NbWMo2S8 [Pmm2]; r²SCAN; calculated E_gap: 0.0 eV
FePtMn2 [F-43m]; PBE (remark: doubtful: it includes the strain energy of another functional's geometry); formation energy from the elements: 0.0 eV atom⁻¹
Mg2Cd6S3Se5 [Cm]; PBE; formation energy from the elements: -0.8 eV atom⁻¹
GeSi7 [Pmm2]; LDA; cell volume per atom: 20 Å³/atom
SnSi4C5 [P3m1], +1.5% (11-20) biaxial strain, out-of-plane dimension fixed; PBE; average nearest-neighbor distance: 1.930 Å; d_min(Sn–first shell): 2.084 Å; longest Sn–X distance (X = first-shell neighbor): 2.252 Å
beta-Sn3N4 [P6_3/m]; rSCAN (remark: doubtful); orientationally averaged effective hole mass (harmonic average): 2.626 mₑ
PdNi3Si2 [P-3m1]; SevenNet-0 (machine-learned potential); cell volume per atom: 12 Å³/atom
Ba2ZrMoO6 [Fm-3m], -3.6% uniaxial strain along [111], other dimensions held; SevenNet-l3i5 (machine-learned potential); ΔE vs. the undeformed cell: 13.85 meV atom⁻¹; uniaxial tensile stress (negative in compression): -8.543 GPa
HfMn4Al8 [I4/mmm]; PBE; cell volume per atom: 14 Å³/atom
PbTiO3 [I4/mcm]; HSE06; calculated E_gap: 2.7 eV
NaSr2SiI [P4mm]; PBEsol; cell volume per atom: 42 Å³/atom
CdMnS2 [R3m]; SevenNet-0 (machine-learned potential) (remark: not the ground state); formation energy from the elements: -0.6 eV atom⁻¹
BiTe [R-3m]; WC; calculated E_gap: 0.0 eV
In3GaN4 [Cm], -2.4% biaxial strain in the (001) plane; PBE; a: 12.51 Å; b lattice parameter: 3.401 Å; c: 6.110 Å; density: 6.721 g/cc; average nearest-neighbor distance: 2.056 Å; d_min(In–first shell): 2.119 Å
PdPtGeSi [Pmn21]; rSCAN; electronic density of states near the Fermi level (within about 0.2 eV): 0.228 states/eV per atom
MoSeS [P-3m1]; r²SCAN+D3(BJ); CBM effective mass: 0.59 mₑ
ZnMn2Se4 [Fd-3m], ε_[001] = +0.5%, uniaxial; PBEsol; magnetic moment per atom: 1.1 μB per atom
InGaP2 [R-3m]; RPBE (remark: doubtful: it includes the strain energy of another functional's geometry); formation energy from the elements: 0.0 eV atom⁻¹
ZrAl [R-3m]; r²SCAN; electronic density of states near the Fermi level (within about 0.2 eV): 0.833 states/eV per atom; Fermi velocity averaged over the Fermi surface: 4.173 10⁵ m/s
GeSb2Se4 [I-4m2], pressurized to 1.5 GPa; MACE-MPA-0 (machine-learned potential); cell volume per atom: 26 Å³/atom
rhombohedral Sb [R-3m], (0001)-plane biaxial strain: +1%; PBEsol; cell volume per atom: 30 Å³/atom; vs measured: unstrained Sb (R-3m): volume 30.14 Å³/atom (diffraction)
ScHf2Nb [Pmm2], (001)-plane biaxial strain: -1%; MS2; electronic density of states near the Fermi level (within about 0.2 eV): 0.877 states/eV per atom; Fermi velocity averaged over the Fermi surface: 3.062 10⁵ m/s; ΔE vs. the undeformed cell: 2.740 meV atom⁻¹; average in-plane stress (tensile positive): -1.897 GPa
ZrTiN2 [P4/mmm]; revTPSS (remark: doubtful: it includes the strain energy of another functional's geometry); ΔE (vs. C2/m phase): 17.45 meV atom⁻¹
ZrWC2 [P4/mmm], cell parameters taken from ZrTaC2; PBE; density of states at the Fermi energy: 0.389 states/eV per atom; Fermi velocity averaged over the Fermi surface: 7.001 10⁵ m/s
Fe3Ni2 [I4/mmm]; LDA (VWN); electronic density of states near the Fermi level (within about 0.2 eV): 1.565 states/eV per atom; spin polarization ratio near the Fermi energy: -67.53 %; highest spin magnetic moment among all atomic sites: 2.643 μB; vs measured: Fe0.6Ni0.4 (alloy, Fm-3m): ordered moment 2.44 μB (polycrystal, for Fe, 298 K, disordered, neutron scattering)
Ca3Li3SbPAs [P-6]; LDA (remark: doubtful: it includes the strain energy of another functional's geometry); formation energy from the elements: -1.1 eV atom⁻¹
Sc2GaN3 [P-6m2]; PBEsol; formation energy from the elements: -1.3 eV atom⁻¹
AuAg3 [P6_3/mmc]; PBE; formation energy from the elements: 0.0 eV atom⁻¹
TiTaFe2 [Fm-3m]; PW91; magnetic moment per atom: 0.2 μB per atom
LiNbO3 [C2/m]; LDA; ΔE (vs. R-3c phase): 40.95 meV atom⁻¹
Hf2ZrSiO8 [R3m], cell parameters taken from Hf2ZrTiO8; PBEsol; calculated minimum direct energy gap: 2.379 eV
InAl3N4 [P3m1], +2% biaxial strain in the (0001) plane, other dimensions held; PBEsol; orientationally averaged effective hole mass (harmonic average): 0.784 mₑ; ΔE vs. the undeformed cell: 11.65 meV atom⁻¹; average in-plane stress (tensile positive): 7.875 GPa